First-principles data

formula  space group  system  functional  remark  result  measured
Ti₃W₂Ru  P4/mmm, #123  -  r2SCAN  -  average volume per atom 15.4 Å³ per atom  -
Cs₄AuCl₃  Pm3̄m, #221  -  BEEF-vdW  -  Voigt–Reuss–Hill shear modulus 5.46 GPa; E_Hill 13.91 GPa; single-crystal elastic constant C11 23.98 GPa; single-crystal elastic constant C12 3.47 GPa; single-crystal elastic constant C44 3.48 GPa; ω_max(Γ) of the simulation cell 91.86 cm^-1  -
PdRh2  I4/mmm  -  r2SCAN  -  ρλ figure of merit for basal-plane transport 3.748 10⁻¹⁶ Ω m²; c-axis resistivity–mean free path product 4.750 10⁻¹⁶ Ω m²  -
Sr₃SbBr₃  Pm3̄m, #221  -  HSE06  doubtful: it includes the strain energy of another functional's geometry  formation energy -1.98 eV/atom  -
δ-AuSn  P6₃/mmc, #194  -  r2SCAN-L  -  average DOS within approximately ±0.2 eV of the Fermi level 0.327 states/eV per atom; mean carrier speed at the Fermi energy 11.42 10⁵ m/s  -
MgO  P4₂/mnm, #136  under uniaxial strain of -0.5% in the [110] direction  PET-OMAD-S (machine-learned potential)  -  energy difference ΔE with respect to the unstrained lattice 0.129 meV per atom; uniaxial stress (+ tensile, − compressive) -0.634 GPa  -
MgZnO₂  P6̄m2, #187  ε_biax = +3% in the (101̄0) plane  rigid-ion Morse (force field)  -  average volume per atom 11.2 Å³ per atom  -
Sr4Sc4In3Ga  I4mm  +2% uniaxial strain along [110], other dimensions held  LDA  -  average DOS within approximately ±0.4 eV of the Fermi level 0.807 states/eV per atom  -
chalcopyrite-type ZnSiP₂  -  -  PBEsol on HSE06 bands + spin-orbit coupling  -  isotropic average of the electron mobility at T = 300 K 602.3 cm² V⁻¹ s⁻¹; electron mobility (⊥ c, 300 K) 766.7 cm² V⁻¹ s⁻¹; electron mobility along the c axis at 300 K 273.6 cm² V⁻¹ s⁻¹; orientation-averaged mobility of holes at 300 K 366.4 cm² V⁻¹ s⁻¹; hole mobility perpendicular to the c axis at 300 K 337.6 cm² V⁻¹ s⁻¹; mobility of holes in the c direction at 300 K 424.0 cm² V⁻¹ s⁻¹  electron mobility = 100 cm²/(V s) (chalcopyrite), electron mobility = 100 cm²/(V s) (n-type, 1e17-1e18 cm-3), hole mobility = 25 cm²/(V s) (295 K)
LaRh₂Ge₂  I4/mmm, #139  -  PBEsol  -  ρ(300 K) 25.3 uOhm cm  -
Rh3Cu6InSn2  C2/m  +4.5% shear strain between [010] and [100]  r2SCAN  without LO-TO splitting  top zone-centre optical mode 236 cm^-1  -
B₄NAs₃  Pmm2, #25  -  GFN1-xTB (tight binding)  -  average volume per atom 11.2 Å³ per atom  -